First-principles data

| crystal | symmetry | system | theory | result | experiment |
|---|---|---|---|---|---|
| hydrogen bromide phase III | Cmc21, no. 36 | pressure: 1 GPa | HSE06+D3 | computed energy gap 6.00 eV | - |
| YRu2GeSi | I4mm, no. 107 | - | DFT-PBEsol | G_VRH 72.50 GPa; Young's modulus E in the Hill approximation 188.2 GPa; c11 245.9 GPa; c12 112.7 GPa; c13 112.7 GPa; c33 229.5 GPa | - |
| Ba2SbAs3Bi2 | P1, no. 1 | - | DFT-HSE06 | computed energy gap 0.46 eV | - |
| germanium disulfide (GeS2) | P41212, no. 92 | - | DFT-PBEsol | volume 23.0 A^3/atom | GeS2 (I-42d): volume = 22.88 Å³/atom (diffraction) |
| beta-GaS | P63/mmc | +2.4% shear strain between [1-100] and [0001] | rVV10 | computed energy gap 1.07 eV | unstrained GaS (P63/mmc): band gap = 2.5 eV |
| TaGaSeCl4 | C2, no. 5 | ε_[100] = -2%, uniaxial | r2SCAN+rVV10 | volume 26.0 A^3/atom | - |
| molybdenum palladium germanide (MoPdGe) | P-62m, no. 189 | - | DFT (LDA) | average DOS within approximately ±0.2 eV of the Fermi level 0.846 states/eV per atom | - |
| manganese selenide (MnSe) | I-4m2, no. 119 | - | DFT (LDA) | net magnetic moment μ 0.00 Bohr magnetons per atom | - |